HSE06 run on intermetallic PuPt (R-3m) (remark: not the ground state) finished: theoretical band gap = 0.00 eV
LAK run on Mg5HgS4Se2 (P3m1), (11-20)-plane biaxial strain: -4.5% finished: harmonic mean of the directional hole effective masses = 0.619 mₑ, optical transition energy (median) = 7.224 eV
PET-OMAD-S+D3(BJ) (machine-learned potential) run on Ti2Sn2S7Se (P3m1) (remark: without LO-TO splitting) finished: highest optical phonon frequency at Γ = 371 cm-1
LDA run on intermetallic MgFeIr (Imma), ↑↑↓↓ spin order finished: density of states within about 0.4 eV of the Fermi energy = 0.967 states/eV per atom, largest atomic spin magnetic moment = 1.790 μB, energy relative to the FM-initialized state = 39.59 meV per Fe atom
HSE06+D3 run on antimonyl bromide (P4/nmm) finished: volume per atom = 20.2 Å^3/atom
r²SCAN run on intermetallic V8Zn (I4/mmm) finished: volume per atom = 13.4 Å^3/atom
SOGGA run on ditantalum silicide (I4/mmm) finished: K_0 = 214 GPa
v2-sregTM run on intermetallic Au3PdIn2 (P3m1) finished: density of states within about 0.2 eV of the Fermi energy = 0.315 states/eV per atom
MACE-MPA-0 (machine-learned potential) run on intermetallic Ni3Pd (Imm2) finished: K_0 = 190 GPa
HSE06 run on KCN (Pmmn) finished: K_0 = 16 GPa; vs experiment: KCN (cubic, Fm-3m): bulk modulus 14.3 GPa (single crystal, 298 K, derived from single-crystal elastic constants)
HSE06 run on Sr12Si3GeO4 (Pm), -3% uniaxial deformation along [001] finished: theoretical band gap = 0.70 eV
RPA@r2SCAN run on intermetallic MoCr5 (Cmmm) finished: E_form = 0.05 eV/atom
PBEsol run on YNbCN (P-6m2) finished: E_form = -1.01 eV/atom
SevenNet-0 (machine-learned potential) run on intermetallic LaCu2Ga (P6_3/mmc) (remark: doubtful: it relaxed to a cell whose proportions differ from the given one's by over 8%) finished: G_H = 19.55 GPa, modulus of elasticity (Hill average) = 54.12 GPa, elastic stiffness constant C11 = 116.0 GPa, elastic stiffness constant C12 = 78.03 GPa, elastic stiffness constant C13 = 66.63 GPa, elastic stiffness constant C33 = 76.56 GPa
r²SCAN run on intermetallic PtLi5 (C2/m) finished: E_form = -0.28 eV/atom
MGGAC run on Fe2CrCSn (P4/mmm), (001)-plane biaxial strain: +2% finished: density of states within about 0.2 eV of the Fermi energy = 0.696 states/eV per atom, spin polarization near the Fermi level = -40.41 %, largest atomic spin magnetic moment = 2.145 μB
HSE06+D3(BJ) run on 1T-vanadium(IV) sulfide finished: theoretical band gap = 0.00 eV
HSE06 run on β-stannous sulfide, (001)-plane biaxial strain: +1% finished: theoretical band gap = 0.71 eV; vs experiment: unstrained SnS (orthorhombic layered, Pnma): band gap 1.15 eV (80 K, optical absorption)
EV93 run on molybdenum manganese arsenide MoMnAs (P4/nmm), -3% uniaxial deformation along [100] finished: net magnetic moment μ = 0.00 μB per atom
AM05 run on MgSbF5 (P-1), with the lattice vectors of MgAuF5 finished: theoretical band gap = 2.02 eV
MACE-MPA-0 (machine-learned potential) run on intermetallic Ir2NiCu2Al5 (Cm) finished: volume per atom = 14.6 Å^3/atom
rev-vdW-DF2 run on vanadium(IV) telluride (P6_3mc), external pressure of 2 GPa finished: cell parameter a = 3.552 Å, cell length c = 13.04 Å, mass density = 7.135 g/cc, average nearest-neighbor distance = 2.675 Å, minimum first-shell coordination distance d_min of Te = 2.673 Å, maximum first-shell Te–neighbour separation r_max = 2.679 Å
r²SCAN run on intermetallic BaPdSn2 (Cmcm) finished: E_form = -0.75 eV/atom
MACE-MPA-0 (machine-learned potential) run on La4SnAsTe2 (P2/m) finished: G_H = 29.28 GPa, modulus of elasticity (Hill average) = 73.72 GPa, Poisson's ratio (Voigt–Reuss–Hill average) = 0.259, polycrystalline longitudinal elastic wave velocity v_l = 3.809 km/s, v_t (polycrystal) = 2.172 km/s, Debye temperature from elastic constants = 222.7 K